r2SCAN+SOC gives substitutional Ca on the Ir site in D019 MoIr$_{3}$ (site fraction 1/18) (remark: doubtful: it includes the strain energy of another functional's geometry) a substitutional energy of 2.69 eV.
AM05 gives a (11$\bar{2}$0)-oriented trigonal CaMg$_{2}$PBi surface in P3m1 (6.7 Å slab) an electron affinity χ of 3.32 eV.
PET-OMAD-S (machine-learned potential) predicts that Cu2CdGeS3Se in Cm has a formation energy per atom of -0.41 eV atom⁻¹.
GGA-PBEsol predicts that monoclinic BaCaZn$_{2}$Sn$_{2}$ in Cm has a density of electronic states g(E) within roughly 0.4 eV on either side of the Fermi level of 0.281 states/eV per atom.
GGA-PBEsol predicts that a neutral N vacancy (next to 4 Ga) in InGa2N2As in P3m1 (48-atom cell) (remark: doubtful: the moment doesn't fit the electron count, so bands are partly filled on this k-mesh) has a calculated gap between the highest occupied and lowest unoccupied levels of 0.000 eV.
GGA-PBEsol predicts that a (110)-oriented tetragonal Mg$_{3}$Sc$_{4}$Rh surface in P4/mmm (6.9 Å slab) has a surface energy of 1.19 J/m².
TM predicts that substitutional Mn on the Mg site (6-fold site) in orthorhombic Mg$_{2}$SiO$_{4}$ (magnesium orthosilicate) in Cmc2$_{1}$ (site fraction 1/12) has a M$_{tot}$ per cell of 5 Bohr magnetons and a largest atomic spin magnetic moment of 4.410 Bohr magnetons.
DFT-LDA predicts that Br substituting for S in Cu2STe in P4mm (25% Br) has a density of electronic states g(E) within roughly 0.4 eV on either side of the Fermi level of 0.549 states/eV per atom.
In the lab, Cu2WO4 (P1) shows a band gap of 1.97 eV (powder, diffuse reflectance). GW (G0W0 from r2SCAN) gives triclinic Cu$_{2}$WO$_{4}$ in P$\bar{1}$ a calculated largest energy gap near the Fermi level of 2.075 eV and a calculated gap between the highest occupied and lowest unoccupied levels of 2.075 eV.
GGA-PBEsol predicts that a (110)-oriented monoclinic Ba$_{2}$Ir$_{3}$O$_{8}$ surface in C2/m (16.7 Å slab) has a work function φ of 3.54 eV.
r²SCAN predicts that a (001)-oriented orthorhombic TaAlB surface in Cmcm (7.7 Å slab) has an average distance from each atom to its closest neighbor of 2.201 Å, a separation of the film's two opposite outermost atomic planes of 6.304 Å and a minimum interatomic distance of 1.748 Å.
r²SCAN predicts that a neutral Rb vacancy in orthorhombic Rb$_{2}$CuTaS$_{4}$ in Fddd (32-atom supercell) has a M$_{tot}$ per cell of 1 Bohr magnetons and a largest atomic spin magnetic moment of 0.121 Bohr magnetons.
r²SCAN gives a neutral Ru-on-Nb antisite in YNb2Ru3 in P4/mmm (24-atom cell) a density of electronic states g(E) within roughly 0.4 eV on either side of the Fermi level of 0.801 states/eV per atom.
r²SCAN predicts that a neutral Mg vacancy (next to 4 Mg and 4 Pt) in triclinic Mg$_{5}$Pt$_{2}$ in P$\bar{1}$ (28-atom supercell) has a density of electronic states g(E) within roughly 0.4 eV on either side of the Fermi level of 0.344 states/eV per atom.
GGA-PBEsol gives rhombohedral LaNiSi$_{2}$ in R$\bar{3}$m a calculated VBM–CBM gap of 0.00 eV.
r²SCAN gives a (010)-oriented orthorhombic MgLa$_{2}$Co$_{2}$ surface in Immm (11.4 Å slab) a density of electronic states g(E) within roughly 0.2 eV on either side of the Fermi level of 0.802 states/eV per atom.